DFT results

Cu2GaAlTe4 (I-4); DFT-HSE06; calculated energy band gap: 1.57 eV; vs experimental value: Cu2GaAlTe4 (alloy, I-42d): band gap = 1.45 eV (nanostructure)
Cs7AsTe2 (P2/m, No. 10); r²SCAN+rVV10; mass density: 4.10 g/cm³; cohesion energy: 2.27 eV/atom
Ag8Mn7ThF48 (P-1); DFT-HSE06 (remark: the magnetic order is undecided); maximum magnetic moment on an individual atom: 2.50 μ_B; μ0M: 0.16 T; ferromagnetic stabilization energy relative to the lowest competing magnetic order: -2 meV per magnetic atom
Heusler Co2FeSi; DFT-r2SCAN; maximum magnetic moment on an individual atom: 3.10 μ_B; μ0M: 1.59 T; absolute spin polarisation at the Fermi level: 70 %; vs experimental value: ordered moment = 2.6 μB (L2_1 full Heusler, for Fe, 300 K, XMCD at L2), saturation magnetisation = 1.546 T (bulk)
TiFeSi2 (Pbam, No. 55); DFT-r2SCAN; bulk elastic modulus: 166 GPa
Rb4SrCl6 (R-3c, No. 167); DFT-HSE06; calculated energy band gap: 6.40 eV
La2Pd3Ge5(101) surface (Ibam, No. 72); DFT-r2SCAN; WF: 3.85 eV
PbSc2O4 (Pnma, No. 62); DFT-HSE06; calculated energy band gap: 3.56 eV